{"formula": "Ga2AlP2Sb", "sg": "Cm", "case": "+1% biaxial strain in the (100) plane", "xc": "PBEsol", "remark": "doubtful", "static relative permittivity": 14.1}
{"formula": "In2Ga2AlN5", "sg": "Imm2", "xc": "r2SCAN", "volume [Å³/atom]": 12.7}
{"formula": "Na2Li2SnO4", "sg": "C2/m", "xc": "RS-DDH+SOC", "theoretical minimum direct band gap [eV]": 5.310}
{"formula": "Sr4O3F2", "sg": "C2/m", "xc": "PET-OMAD-S (machine-learned potential)", "volume [Å³/atom]": 18.6}
{"formula": "GaCaN", "sg": "P4_2/mmc", "xc": "LDA", "theoretical VBM–CBM gap [eV]": 0.00}
{"formula": "Rb3Cs3H3BrCl2", "sg": "Cm", "xc": "DD-PBE0+SOC", "theoretical VBM–CBM gap [eV]": 5.95}
{"formula": "TaS2", "sg": "R-3m", "case": "-1.6% biaxial strain in the (0001) plane", "xc": "r²SCAN+rVV10", "N(E) within ~0.2 eV of EF [states/eV per atom]": 0.456, "avg. Fermi velocity vF [10⁵ m/s]": 5.659, "energy difference ΔE with respect to the unstrained lattice [meV atom⁻¹]": 6.930, "half-trace of the in-plane stress tensor (compression negative) [GPa]": -3.540}
{"formula": "AuCd-type IrMo", "xc": "HSEsol", "volume [Å³/atom]": 14.2, "measured": "volume 14.64 Å³/atom (diffraction)"}